We ran PBEsol on C<sub>2</sub>O<sub>2</sub>RbZr<sub>3</sub> in P6<sub>3</sub>/mmc and found that its volume is 13.9 Å³/atom.
We ran r²SCAN on BiInLi<sub>2</sub>S<sub>4</sub> in P2/m and found that its volume is 20.2 Å³/atom.
When AsLuSe in P4/nmm is calculated with rev-vdW-DF2, the volume is 21.0 Å³/atom.
When ZrTiNb8 in R3m is calculated with r²SCAN, the volume is 18.4 Å³/atom.
We ran r²SCAN on MgP<sub>8</sub>Sc in P-1 and found that its volume is 19.6 Å³/atom.
We ran HSE06+D3 on BiBr3 in Cmcm and found that its volume is 28.4 Å³/atom. Measurements on BiBr3 (C2/m) find a volume of 36.37 Å³/atom (diffraction).
When La<sub>2</sub>Pd<sub>2</sub>Yb in Cmmm is calculated with PBE, the volume is 28.6 Å³/atom.
We ran r²SCAN+rVV10 on CsK4SbTe in P4/mmm and found that its volume is 41.7 Å³/atom.
We ran vdW-DF-cx on HInSe<sub>2</sub> in Cmc2<sub>1</sub> and found that its volume is 22.6 Å³/atom.
When ClO<sub>3</sub>STl in P-3m1 is calculated with r²SCAN, the volume is 25.7 Å³/atom.
We ran PBE on Fe<sub>2</sub>Si<sub>2</sub>Zr in I4/mmm and found that its volume is 13.8 Å³/atom.
We ran r²SCAN on KWO3 in Pm-3m and found that its volume is 12.1 Å³/atom.
When GaTeY in P-3m1 is calculated with r²SCAN, the volume is 29.6 Å³/atom.
We ran HSE06 on tetragonal OPd and found that its volume is 12.4 Å³/atom. Measurements on it find a volume of 12.23 Å³/atom (diffraction).
When CaSe<sub>2</sub>Th in R-3m is calculated with r²SCAN, the volume is 25.8 Å³/atom.
We ran r²SCAN on CuIr2Te4 in P2/m and found that its volume is 22.6 Å³/atom.